In experiments on AgCl (Fm-3m), the electron affinity is 3 eV. At the DFT (LDA) level, the rock-salt silver monochloride(001) surface in Fm-3m, no. 225 (14.0-Å-thick slab) shows an electron affinity of 5.23 eV.
Measurements on SnO2 (P42/mnm) find an electron affinity of 4.8 eV. According to DFT (LDA), the rutile tin(IV) oxide(100) surface (11.9-Å-thick slab) has an electron affinity of 6.86 eV.
At the PBE0@PBE level, a sheet of BiSbBr6 in R3, no. 146 (layer number N = 1) shows an electron affinity of 3.64 eV.
At the PBE+D3(BJ) level, a sheet of BiSbTe3 in R3m (1 layer) shows an electron affinity of 4.27 eV.
According to HSE06@PBE, the cesium dichloroiodate(11-20) surface in R-3m, no. 166 (12.0-Å-thick slab) has an electron affinity of 3.22 eV.
According to HSE06@PBE, the rhombohedral lanthanum oxide fluoride(0001) surface (13.4-Å-thick slab) has an electron affinity of 0.80 eV.
At the DFT-PBE level, the In3PAs2(11-20) surface in P3m1, no. 156 (6.5-Å-thick slab) shows an electron affinity of 4.40 eV.
According to r²SCAN+D3(BJ), the (001) surface of PbCl2-type ThS2 in Pnma (17.1 Å film) has an electron affinity of 3.56 eV.
At the DFT (LDA) level, a sheet of Ge2SSe shows an electron affinity of 3.52 eV.
At the DFT-PBEsol level, the Pb2SSe(11-20) surface in R-3m, no. 166 (4.2-Å-thick slab) shows an electron affinity of 3.18 eV.
At the DFT (LDA) level, a sheet of Al2SeS shows an electron affinity of 4.04 eV.
At the DFT-PBEsol level, the AlGaN2(11-20) surface in P3m1, no. 156 (4.7-Å-thick slab) shows an electron affinity of 3.90 eV.
In experiments on BiSI (Pnma), the electron affinity is 4.3 eV (film, nanostructure, UPS ionisation energy minus optical gap). According to PBE+D3, the (010) face of demicheleite-(I) (bismuth thioiodide) (6.2-Å-thick slab) has an electron affinity of 3.77 eV.
At the HSE06@PBE level, the (11-20) surface of SnGeSeTe in R3m (8.5 Å film) shows an electron affinity of 3.85 eV.
Experiment gives Ta2O5 (phase not stated) an electron affinity of 3.3 eV. At the DFT-PBEsol level, the ditantalum pentoxide(010) surface in Cmmm, no. 65 (13.1-Å-thick slab) shows an electron affinity of 4.99 eV.
According to DFT-PBE, the elemental silicon-I(110) surface (5.8 Å slab, dangling bonds saturated with H) has an electron affinity of 3.38 eV.